GGA-PBEsol predicts that Ge2BC2 (I4/mmm) has a density of states within about 0.2 eV of the Fermi level of 0.152 states/eV per atom.
EAM (force field) gives PtAl7 (R-3m) (remark: doubtful: it relaxed to a cell whose proportions differ from the given one's by over 8%; without LO-TO splitting) a top optical phonon of 304 cm⁻¹.
GGA-PBE gives wurtzite MgTe (P6_3mc) a hole mass (harmonic mean over directions) of 0.455 m_e.
GGA-PBE predicts that CuAl2 (Amm2) (at 1.5 GPa) (remark: doubtful) has a density of states within about 0.2 eV of the Fermi level of 0.332 states/eV per atom.
GGA-PBEsol gives InAl2Sb3 (P3m1) (in the InGa2Sb3 lattice) a theoretical band gap of 0.52 eV.
GGA-PBEsol gives SnHf3O8 (C2/m) a theoretical smallest direct gap of 2.527 eV.
r²SCAN gives chalcopyrite AgGaSe2 (I-42d) (remark: without LO-TO splitting) a top optical phonon of 240 cm⁻¹. In experiments on AgGaSe2 (I-42d), the highest zone-centre phonon is 252 cm⁻¹ (by infrared spectroscopy).
GGA-PBE gives HfNiGe (F-43m) (remark: without LO-TO splitting) a top optical phonon of 240 cm⁻¹.
GGA-PBEsol predicts that MgZnO2 (C2/m) (-3.6% uniaxial strain along [100]) (remark: doubtful) has a hole mass (harmonic mean over directions) of 0.926 m_e.
GGA-PBEsol gives W2MoSi6 (C222) (remark: doubtful) a shear modulus (Hill average) of 158.4 GPa, a Young's modulus (Hill average) of 386.5 GPa, a Poisson's ratio (Hill average) of 0.220, a longitudinal speed of sound in a polycrystal of 7.103 km/s, a transverse speed of sound in a polycrystal of 4.254 km/s and an elastic Debye temperature of 591.0 K.
DFT-LDA predicts that In7P2As5 (R3m) has an energy of formation of -0.21 eV per atom.
r²SCAN predicts that PbCaTiZrO6 (F-43m) (remark: doubtful) has a hole mass (harmonic mean over directions) of 1.480 m_e.
GGA-PBE gives Ba2TiTaO6 (P4/mmm) (ε_biax = -0.75% in the (001) plane) a lattice constant a of 4.045 Å, a lattice constant c of 8.214 Å, a density of 7.407 g/cm³, a mean distance to the nearest neighbour of 2.179 Å, a shortest distance from Ba to its first shell of neighbours of 2.801 Å and a longest distance from Ba to its first shell of neighbours of 2.965 Å.
r²SCAN gives Te3SeO12 (P4/m) (under an applied pressure of 10 GPa) a volume of 11.5 Å³ per atom.
rev-vdW-DF2 gives Mo4SeTe7 (Pm) a lattice constant a of 6.067 Å, a lattice constant b of 3.505 Å, a lattice constant c of 13.98 Å, a density of 7.574 g/cm³, a mean distance to the nearest neighbour of 2.684 Å and a β of the conventional cell of 90.04 °.
GGA-PBE gives cubic CdTiO3 (in the EuTiO3 lattice) (remark: doubtful) a density of states within about 0.2 eV of the Fermi level of 0.025 states/eV per atom.